Calculated properties

Q: What does hybrid DFT (HSE06) give for zirconium substituting for gallium in ZnGa<sub>2</sub>O<sub>4</sub> spinel (sublattice concentration 1/8)?
A: The substitution energy E<sub>sub</sub> is -1.3 eV.

Q: What does rev-vdW-DF2 give for PdTeI2 (space group P21/m)?
A: The formation enthalpy is -0.5 eV/atom.

Task: estimate the DFT (PBEsol) result for BaAg (010) (space group Pnma) (4.9 Å thick) (remark: doubtful).
Answer: density of states N(E) averaged over approximately E<sub>F</sub> ± 0.2 eV 0.543 states/eV per atom

Q: What does DFT (PBEsol) give for neutral interstitial oxygen in hexagonal LaBr<sub>3</sub> (bromine-rich, 24 atoms/cell)?
A: The formation enthalpy is 0.1 eV.

Q: What does DFT (r2SCAN) give for CaMnRuSi<sub>2</sub> (100) (space group I-4m2) (6.0 Å thick)?
A: The mean nearest-neighbour (NN) spacing is 2.520 Å, the extent of the slab's atomic coordinates along the surface normal is 4.394 Å and the separation of the closest pair of atoms is 2.346 Å.

Task: estimate the rVV10 result for antimony substituting for selenium (site 8 of 9) in VPt<sub>4</sub>SSe<sub>9</sub> (space group P3m1) (sublattice concentration 1/27) (remark: doubtful: the cells may differ in a second way, such as a distortion that only some of them made, so their differences needn't come from the stated change).
Answer: density of states N(E) averaged over approximately E<sub>F</sub> ± 0.4 eV 0.407 states/eV per atom, spin polarisation near the Fermi level 39.14 %, net spin magnetisation per cell 4.113 μ_B and maximum local spin moment 1.514 μ_B

Q: What does TASK give for Cu2CdSnTe4 (space group I-42m)?
A: The calculated max. energy gap near E<sub>F</sub> is 0.868 eV and the calculated highest occupied to lowest unoccupied eigenvalue gap is 0.341 eV.

Q: What does SCAN+rVV10 give for Ag<sub>3</sub>AsS<sub>4</sub> (space group I-42m)?
A: The calculated max. energy gap near E<sub>F</sub> is 0.753 eV and the calculated highest occupied to lowest unoccupied eigenvalue gap is 0.753 eV.

Q: What does hybrid DFT (HSE06) give for Mg<sub>6</sub>STe<sub>3</sub>Se<sub>2</sub> (space group C2/m)?
A: The mass density is 4.376 g/cm³, the mean nearest-neighbour (NN) spacing is 2.710 Å, the cell length a is 6.955 Å, the lattice parameter b is 12.04 Å, the cell length c is 6.887 Å and the interaxial angle β in the conventional cell is 109.0 deg.

Q: What does DFT (PBEsol) give for the (110) surface of ZrIrCoZn (space group F-43m) (6.5 Å film)?
A: The density of states N(E) averaged over approximately E<sub>F</sub> ± 0.2 eV is 0.786 states/eV per atom.

Task: estimate the HSE12 result for BaSr<sub>4</sub>Ca<sub>8</sub> (110) (space group C2/m) (5.2 Å thick).
Answer: calculated energy band gap 0.0 eV

Task: estimate the DFT (r2SCAN) result for TiAu<sub>2</sub>Al (space group P4/mmm).
Answer: average volume per atom 16 Å³ per atom

Q: What does MACE-MPA-0 (machine-learned potential) give for neutral interstitial calcium in Sr<sub>4</sub>CaAl<sub>9</sub> (space group R-3m) (pure-element reservoirs, 28-atom supercell)?
A: The formation enthalpy is 0.4 eV.

Q: What does SevenNet-0 (machine-learned potential) give for phosphorus substituting for sulfur (next to 6 Y) in SrY<sub>2</sub>S<sub>3</sub> (space group P-3m1) (sublattice concentration 1/12)?
A: The substitution energy E<sub>sub</sub> is 0.0 eV.

Q: What does hybrid DFT (HSE06) give for hafnium substituting for barium (next to 2 Ag and 10 Ga) in Ba<sub>2</sub>AgGa<sub>3</sub> (space group Fmmm) (sublattice concentration 1/8)?
A: The density of states N(E) averaged over approximately E<sub>F</sub> ± 0.4 eV is 0.402 states/eV per atom.

Q: What does PET-OMat-S (machine-learned potential) give for YRhSb (110) (space group F-43m) (6.9 Å thick)?
A: The surface energy per unit area is 1.0 J m-2.

Q: What does OFR2 give for Zr<sub>2</sub>NbRh (space group P4/mmm)?
A: The density of states N(E) averaged over approximately E<sub>F</sub> ± 0.2 eV is 1.027 states/eV per atom and the average electron speed at the Fermi level is 3.381 10⁵ m/s.

Task: estimate the HISS result for Cu<sub>2</sub>HgSiSSe<sub>3</sub> (010) (space group Cm) (8.0 Å thick).
Answer: calculated energy band gap 2.4 eV

Task: estimate the DFT (r2SCAN) result for Sc<sub>4</sub>Ag<sub>2</sub>LiMg (space group Amm2).
Answer: cell length a 4.878 Å, lattice parameter b 6.869 Å, cell length c 9.951 Å, mass density 4.251 g/cm³, mean nearest-neighbour (NN) spacing 2.938 Å and average bond length from Li to its 6 closest atoms 3.013 Å

Task: estimate the hybrid DFT (HSE06) result for La<sub>2</sub>Ru<sub>2</sub>Al (100) (space group Immm) (8.0 Å thick).
Answer: density of states N(E) averaged over approximately E<sub>F</sub> ± 0.2 eV 0.409 states/eV per atom

Task: estimate the DFT (PBEsol) result for BaRh<sub>2</sub>Ge<sub>2</sub> (101) (space group I4/mmm) (7.9 Å thick).
Answer: density of states N(E) averaged over approximately E<sub>F</sub> ± 0.2 eV 0.685 states/eV per atom

Q: What does DFT (r2SCAN) give for Pt4NiAu (space group P4/mmm)?
A: The density of states N(E) averaged over approximately E<sub>F</sub> ± 0.2 eV is 0.788 states/eV per atom and the maximum local spin moment is 1.075 μ_B.

Q: What does MACE-MPA-0 (machine-learned potential) give for boron substituting for carbon (5-fold site) in Ti<sub>2</sub>Al<sub>2</sub>Hf<sub>2</sub>C<sub>5</sub> (space group R-3m) (sublattice concentration 1/15)?
A: The substitution energy E<sub>sub</sub> is 2.0 eV.

Task: estimate the r2SCAN+SOC result for CrB-type ScGa.
Answer: average volume per atom 20 Å³ per atom
Experiment gives it a volume of 19.98 Å³/atom (diffraction).

Q: What does HISS+SOC give for Ta<sub>2</sub>MoGe<sub>2</sub>Si<sub>4</sub> (001) (space group C2) (19.8 Å thick) (remark: doubtful: it includes the strain energy of another functional's geometry)?
A: The surface energy per unit area is 2.2 J m-2.

Q: What does hybrid DFT (HSE06) give for bismuth substituting for titanium (6-fold site) in Ti<sub>2</sub>Co (space group Fd-3m) (sublattice concentration 1/16)?
A: The substitution energy E<sub>sub</sub> is 0.5 eV.

Q: What does HSE12+SOC give for Cd<sub>2</sub>HgSe<sub>2</sub>Te (010) (space group Imm2) (11.1 Å thick)?
A: The calculated minimum vertical band gap is 1.638 eV.

Q: What does DFT-LDA give for a neutral oxygen vacancy in MgLa<sub>3</sub>O (space group Pm-3m) (40-atom supercell)?
A: The density of states N(E) averaged over approximately E<sub>F</sub> ± 0.4 eV is 0.901 states/eV per atom.

Q: What does MEAM (force field) give for Ti<sub>2</sub>NiAl<sub>3</sub> (10-10) (space group P6<sub>3</sub>/mmc) (8.8 Å thick)?
A: The surface energy per unit area is 1.9 J m-2.

Q: What does HISS give for a neutral tellurium vacancy (site 2 of 2) in NbMo<sub>3</sub>Se<sub>6</sub>Te<sub>2</sub> (space group P3m1) (36-atom supercell)?
A: The density of states N(E) averaged over approximately E<sub>F</sub> ± 0.4 eV is 0.216 states/eV per atom.

Q: What does HSEsol give for Ta<sub>3</sub>Nb<sub>2</sub>Fe (010) (space group Cmmm) (13.5 Å thick) (remark: doubtful)?
A: The work function is 4.8 eV.

Task: estimate the DFT (PBEsol) result for Zn5CdS5Se (space group P2).
Answer: average volume per atom 21 Å³ per atom